DFT results

Compound  Symmetry  Case  Functional  Result  measured
intermetallic Np₃Rh₃Ga₈  Imm2, No. 44  temperature: 1200  PET-OMat  max(αa, αb, αc) − min(αa, αb, αc) for 300–1200 K (MD, universal ML potential) 24.0 10⁻⁶/K  -
Ra2SrMoO6  C2/m  -  HSE06 with spin-orbit coupling  difference between the direct and fundamental band gaps (HSE06+SOC) 0.02 eV; HSE06 band gap reduction due to spin-orbit coupling 0.00 eV  -
Cs6La2I7Br5  P1  -  r2SCAN+rVV10  magnetic moment per atom 0.00 μ_B/atom  -
Na3Nb3O6(BO3)2  Cc  gap: G0W0, wavelength: 589, thickness: 500  r2SCAN with independent particles and G0W0's gap, at long wavelengths  zero-frequency IPA refractive index n(0) 1.93; IPA birefringence Δn(0) in the static limit 0.012  -
intermetallic Li₅Sn  F4̄3m, No. 216  -  r²SCAN  theoretical band-gap energy 0.00 eV  -
potassium titanium fluoride (KTiF₅)  C222₁, No. 20  -  GGA-PBE  volume 17.4 Å^3/atom  -
dysprosium scandium sulfide (Dy₂ScS₃)  I4/mmm, No. 139  temperature: 1200  PET-OMat  average coefficient of linear thermal expansion between 300 K and 1200 K from MD simulations using a universal machine-learning potential 15.8 10⁻⁶/K; max-to-min spread Δα of the unit-cell axial expansivities between 300 and 1200 K in MD simulations using a universal potential 1.5 10⁻⁶/K  -
rubidium nickel chromium fluoride (RbNiCrF₆)  Imma, No. 74  -  GGA-PBE  largest local moment 2.33 Bohr magnetons; μ_0M_s 0.08 T; ferromagnetic stabilization energy relative to the lowest competing magnetic order -23 meV per magnetic atom  -
CdAlBO₄  I4̄, No. 82  -  r²SCAN  crystal density 4.49 g/cc; energy above the convex hull of competing phases 15 meV atom⁻¹; E_coh 5.66 eV/atom  -
Ba₅Te₃I₄  C2/m, No. 12  -  r²SCAN  theoretical smallest direct gap 2.49 eV  -
Rb₂SnCl₆ (rubidium hexachlorostannate)  Fm3̄m, No. 225  -  r2SCAN+rVV10  theoretical band-gap energy 2.92 eV  optical gap = 4.42 eV (powder, diffuse reflectance)
sodium lithium copper oxide (NaLiCu₂O₂)  Imm2, No. 44  -  r²SCAN  crystal density 3.88 g/cc; E_coh 3.84 eV/atom  -
KLuP₂S₆  P312, No. 149  -  r²SCAN  magnetic moment per atom 0.00 μ_B/atom  -
intermetallic Li₉Al  C2/m, No. 12  -  GGA-PBE  magnetic moment per atom 0.00 μ_B/atom  -
NiMn2Cl6  P-1  -  r2SCAN+U  magnetic moment per atom 1.11 μ_B/atom  -
WHICl  P2₁/m, No. 11  -  r2SCAN+U+rVV10  magnetic moment per atom 0.00 μ_B/atom  -